Simulation summary

| Formula | Symmetry | System | Theory | Remark | Result | experimental value |
|---|---|---|---|---|---|---|
| TaSnSe<sub>4</sub> | C2/m, no. 12 | 2D slab, 3 monolayers | rVV10 | - | cleavage energy E<sub>cl</sub> 0.42 J m⁻² | - |
| YScN<sub>2</sub> | P2/m, no. 10 | - | RS-DDH | - | calculated widest DOS gap near the Fermi level E<sub>F</sub> 0.754 eV; calculated E<sub>LUMO</sub> − E<sub>HOMO</sub> 0.754 eV | - |
| ordered CsCl<sub>0.75</sub>Br<sub>0.25</sub> | I4/mmm, no. 139 | (100) slab, 7.0 Å thick film | PBEsol+D3 | doubtful: it includes the strain energy of another functional's geometry | E<sub>surf</sub> 0.19 J m⁻² | - |
| YBiO<sub>2</sub>I<sub>2</sub> | P4mm, no. 99 | neutral Bi interstitial (Bi<sub>i</sub>), pure-element reservoirs, 24-atom supercell | DFT (r2SCAN) | doubtful: it includes the strain energy of another functional's geometry | formation energy E<sub>f</sub> 5.00 eV | - |
| Y<sub>2</sub>ScIn<sub>2</sub> | P4/mbm, no. 127 | (100) slab, 7.8 Å thick film | DFT (PBEsol) | - | E<sub>surf</sub> 1.43 J m⁻² | - |
| Co<sub>2</sub>Ag<sub>2</sub>Cu | C2/m, no. 12 | (001) slab, 5.5 Å thick film | DFT (PBEsol) | - | work function φ 4.55 eV | - |
| Au<sub>2</sub>CuIn<sub>2</sub>Sn | P-4m2, no. 115 | Zn atom occupying a Cu lattice site (ZnCu), sublattice concentration 1/4 | DFT (r2SCAN) | - | substitution energy E<sub>sub</sub> -0.73 eV | - |
| Sc<sub>2</sub>Cu<sub>2</sub>Bi | P4/mbm, no. 127 | (101) slab, 5.0 Å thick film | DFT (r2SCAN) | - | work function φ 3.33 eV | - |
| indium monotelluride | I4/mcm, no. 140 | - | B3LYP | - | calculated widest DOS gap near the Fermi level E<sub>F</sub> 0.423 eV; calculated E<sub>LUMO</sub> − E<sub>HOMO</sub> 0.423 eV | band gap 0.22 eV (polycrystal, optical absorption) |
| PtNi<sub>2</sub> | - | thin (010)-oriented layer, ca. 11 Å thick, outermost nickel exchanged for palladium | DFT (r2SCAN) | - | net magnetization 0.62 μB per atom | - |
| TaMn<sub>4</sub>Zn | F-43m, no. 216 | neutral Mn-on-Zn antisite defect (MnZn), 24 atoms per supercell | BLYP | doubtful | DOS near E<sub>F</sub> (about ±0.4 eV) 1.185 states/eV per atom; degree of spin polarisation around E<sub>F</sub> 5.43 %; total spin magnetic moment of the cell 4.519 μ_B; largest atomic spin magnetic moment 2.645 μ_B | - |
| CaTlTeI | - | Se substituting for I in a sheet, 1 in 9 | DFT (LDA) | doubtful: it includes the strain energy of another functional's geometry | substitution energy E<sub>sub</sub> 2.27 eV | - |